Task: estimate the revPBE result for Al<sub>3</sub>PAs<sub>2</sub> in P3m1, #156 (remark: without LO-TO splitting).
Answer: maximum zone-center phonon frequency (no LO-TO splitting) 420 1/cm

Q: What does GGA-PBEsol give for an ultrathin sheet of CoBrCl (remark: without LO-TO splitting)?
A: The maximum zone-center phonon frequency (no LO-TO splitting) is 252 1/cm.

Task: estimate the PET-MAD-S 1.6 (machine-learned potential) result for beta-Sn3N4 in P63/m (+3% biaxial strain in the (0001) plane, other dimensions held) (remark: without LO-TO splitting).
Answer: maximum zone-center phonon frequency (no LO-TO splitting) 702 1/cm

Q: What does PET-OMat-S (machine-learned potential) give for PdCo2 in P-3m1 (remark: without LO-TO splitting)?
A: The maximum zone-center phonon frequency (no LO-TO splitting) is 281 1/cm.

Measurements on unstrained HAlO2 (boehmite, orthorhombic, Cmc21) find a highest zone-centre phonon of 3290 cm⁻¹ (powder, 300 K, FTIR).
Task: estimate the PBE+D3(BJ) result for HAlO<sub>2</sub> in Cmc2<sub>1</sub>, #36 ((010) plane strained biaxially by +1.6%) (remark: without LO-TO splitting).
Answer: maximum zone-center phonon frequency (no LO-TO splitting) 3070 1/cm

Q: What does GGA-PBEsol give for MoZrN<sub>2</sub> in P-3m1, #164 (remark: without LO-TO splitting)?
A: The maximum zone-center phonon frequency (no LO-TO splitting) is 572 1/cm.

Q: What does MACE-MPA-0 (machine-learned potential) give for ordered LiTa<sub>0.5</sub>Nb<sub>0.5</sub>O<sub>3</sub> in P4/m, #83 (remark: without LO-TO splitting)?
A: The maximum zone-center phonon frequency (no LO-TO splitting) is 873 1/cm.

Task: estimate the GGA-PBEsol result for GaCoMnNb in F-43m, #216 (remark: without LO-TO splitting).
Answer: maximum zone-center phonon frequency (no LO-TO splitting) 268 1/cm